{"formula": "NbTa2CN2", "sg": "P-6m2, No. 187", "case": "same cell size and shape as NbW2CN2", "xc": "DFT (LDA)", "mean density of states in a window of roughly ±0.2 eV centred on E_F [states/eV per atom]": 0.360}
{"formula": "GdCuInO4", "sg": "I4mm, No. 107", "case": "under an applied pressure of 2 GPa", "xc": "DFT-PBEsol", "volumetric strain [%]": -1.252}
{"formula": "Cu3ZnSSe3", "sg": "Pm, No. 6", "xc": "DFT-PBE", "Cu-site bond length averaged over the 4 nearest neighbours [Å]": 2.370}
{"formula": "Mg3Zn2O5", "sg": "R-3m, No. 166", "case": "under an applied pressure of 2 GPa", "xc": "DFT-PBE", "cell volume per atom [Å^3/atom]": 9.7}
{"formula": "La2SbO2", "sg": "I4/mmm, No. 139", "xc": "r²SCAN+rVV10", "remark": "doubtful: it includes the strain energy of another functional's geometry", "ΔH_f [eV atom⁻¹]": -3.03}
{"formula": "Al3PAs2", "sg": "I-4m2, No. 119", "xc": "GW (G0W0@PBE)", "calculated direct band gap [eV]": 2.496}
{"formula": "SrSe2", "sg": "I4/mmm, No. 139", "xc": "DFT (r2SCAN)", "directionally averaged hole effective mass (harmonic mean) [m_e]": 0.724}
{"formula": "MgZn3O4", "sg": "Cm, No. 8", "case": "+2.4% biaxial strain in (100), no Poisson relaxation", "xc": "DFT (LDA)", "remark": "doubtful: it includes the strain energy of another functional's geometry", "strain energy per atom [meV/atom]": 27.92}
{"formula": "B20 MnSi", "sg": "P213", "case": "+3% biaxial strain in the (111) plane", "xc": "DFT (LDA)", "mean density of states in a window of roughly ±0.2 eV centred on E_F [states/eV per atom]": 0.891, "spin polarisation near the Fermi level [%]": -3.72, "maximum site-projected spin moment [μ_B]": 1.621, "measured": "unstrained MnSi (B20, P213): ordered moment = 0.4 μB (for Mn, approximate, low-temperature helical phase)"}
{"formula": "TaNbC2", "sg": "Cm", "xc": "PW91", "mean density of states in a window of roughly ±0.4 eV centred on E_F [states/eV per atom]": 0.329}
{"formula": "PdAuAg6", "sg": "P4/mmm", "xc": "MS2", "calculated band gap E_g [eV]": 0.00}
{"formula": "ReMoO6", "sg": "P4/mmm, No. 123", "case": "(001)-plane biaxial strain: -2%", "xc": "DFT-PBE", "mean density of states in a window of roughly ±0.2 eV centred on E_F [states/eV per atom]": 0.153, "strain energy per atom [meV/atom]": 22.75, "average of the two in-plane principal stresses (tension taken as positive) [GPa]": -14.12}
{"formula": "Mo2S3Se", "sg": "P3m1, No. 156", "case": "uniaxially strained by -1% along [0001]", "xc": "GW (G0W0@PBE)", "remark": "doubtful", "calculated band gap E_g [eV]": 0.98, "measured": "Mo2S3Se (alloy, P63/mmc): optical gap = 1.79 eV (1 layer, photoluminescence)"}
{"formula": "PbTeO3", "sg": "P21/m", "xc": "DFT-PBEsol", "cell volume per atom [Å^3/atom]": 17.0, "measured": "PbTeO3 (C2/c): volume = 17.79 Å³/atom (diffraction)"}
{"formula": "Y2Zn17", "sg": "R-3m, No. 166", "case": "uniaxially strained by +2.4% along [0001]", "xc": "PET-OMat-S (machine-learned potential)", "strain energy per atom [meV/atom]": 3.431, "uniaxial tensile stress (negative in compression) [GPa]": 2.763}
{"formula": "Co3Pd", "sg": "Imm2, No. 44", "case": "FM spin arrangement", "xc": "DFT-PBEsol", "mean density of states in a window of roughly ±0.4 eV centred on E_F [states/eV per atom]": 0.958, "spin polarisation near the Fermi level [%]": -66.81, "maximum site-projected spin moment [μ_B]": 1.796}